1. Cs2CrS2 (Ibam): GGA-PBE largest atomic magnetic moment 2.91 μ_B, net magnetization 0.00 T, energetic preference for ferromagnetism over the lowest-lying alternative ordering -123 meV per magnetic atom
2. cubic double perovskite strontium aluminum tantalate: r²SCAN ρ 6.74 g/cm3, formation energy ΔEcp relative to the most competing phases -55 meV/atom, E_coh 6.59 eV atom⁻¹
3. Bi11Sb (Pm, no. 6): r2SCAN+D4 ρ 9.41 g/cm3, formation energy ΔEcp relative to the most competing phases 3 meV/atom, total density of states (TDOS) at EF 0.07 per eV per atom
4. NaTl-type KTl: r²SCAN E_form -0.15 eV atom⁻¹; vs observed: KTl (Cmce): formation enthalpy = -13.5 kcal/mol (298 K)
5. LiBH4 (lithium borohydride) (Cmc2_1, no. 36): r²SCAN cell volume per atom 8.8 Å3/atom
6. RbSrCuC4 (R3m): r²SCAN cell volume per atom 27.5 Å3/atom
7. ReO3-type uranium trioxide: r²SCAN E_form -3.22 eV atom⁻¹; vs observed: formation enthalpy = -1213.5 kJ/mol, or -3.1443 eV/atom (δ, ReO3 structure, 298 K)
8. Li2CoSiO4 (Pna21): r2SCAN+U ρ 3.34 g/cm3, formation energy ΔEcp relative to the most competing phases -33 meV/atom
9. Pr2MoC2 (P4_2/mnm, no. 136): r²SCAN shear modulus G 65 GPa, modulus of elasticity 166 GPa
10. Ca2Ni3Si8 (Amm2, no. 38): r²SCAN ρ 3.90 g/cm3, formation energy ΔEcp relative to the most competing phases 68 meV/atom, E_coh 4.68 eV atom⁻¹, total density of states (TDOS) at EF 0.35 per eV per atom
11. beta-ytterbium borate: r²SCAN E_form -3.12 eV atom⁻¹
12. La3AlO6 (Cmc21): HSE calculated band gap 5.84 eV
13. LiMgNiTeO6 (P1, no. 1): r2SCAN+U ρ 5.09 g/cm3, formation energy ΔEcp relative to the most competing phases 13 meV/atom
14. Na2BiAuO4 (C2/m, no. 12): r²SCAN cell volume per atom 15.1 Å3/atom
15. TaW (Fd-3m, no. 227): r²SCAN shear modulus G 75 GPa, modulus of elasticity 206 GPa
16. BaI8 (Cmme, no. 67): GGA-PBE cell volume per atom 75.1 Å3/atom
17. Ca4GdO(BO3)3 (GdCOB) (Cm, no. 8): GGA-PBE largest atomic magnetic moment 6.78 μ_B, net magnetization 0.00 T, energetic preference for ferromagnetism over the lowest-lying alternative ordering -3 meV per magnetic atom
18. CuMoO4 (copper molybdate) (I4_1/a, no. 88): r²SCAN cell volume per atom 11.4 Å3/atom; vs observed: CuMoO4 (P-1): volume = 12.68 Å³/atom (diffraction)
19. AgPb2SbTe4 (P4/mmm, no. 123): HSE06 with spin-orbit coupling calculated band gap 0.00 eV
20. Rb(ClO4)Ne (P63mc): r²SCAN high-frequency dielectric constant ε∞ (r2SCAN) 1.98
21. LiFeW3Cl12 (P312, no. 149): r2SCAN+U+rVV10 ρ 4.50 g/cm3, formation energy ΔEcp relative to the most competing phases 34 meV/atom
22. Ca2Cd2P2Te (R-3m): r2SCAN+rVV10 magnetic moment 0.00 μ_B/atom
23. RbLi4GaO4 (C222_1, no. 20): HSE calculated band gap 5.46 eV
24. Na4SiS4 (sodium orthothiosilicate) (P-43m, no. 215): HSE calculated lowest direct bandgap 2.59 eV
25. Cu3O4 (Pm-3n, no. 223): GGA-PBE ρ 5.61 g/cm3, formation energy ΔEcp relative to the most competing phases 143 meV/atom, E_coh 3.66 eV atom⁻¹, total density of states (TDOS) at EF 0.63 per eV per atom
26. Mg3Ag8In5 (Pm-3m, no. 221), treated as non-magnetic: r²SCAN shear modulus G 22 GPa, modulus of elasticity 60 GPa
27. Cs3TaTe5 (P63/m): r2SCAN+rVV10 calculated band gap 0.00 eV
28. CdAs2 (cadmium diarsenide) (Pna2_1, no. 33): DD-r2SCANH with spin-orbit coupling bandgap difference (lowest direct − fundamental, DD-r2SCANH) 0.01 eV
29. Na2LiAs (P6_3/mmc, no. 194): GGA-PBE cell volume per atom 22.0 Å3/atom
30. MnVO(PO4) (C2/c, no. 15): r2SCAN+U E_form -2.46 eV atom⁻¹
31. LiAg2VO4 (Fdd2, no. 43): r²SCAN magnetic moment 0.00 μ_B/atom
32. K2MoTcO6 (Fm-3m, no. 225): r2SCAN+U cell volume per atom 12.0 Å3/atom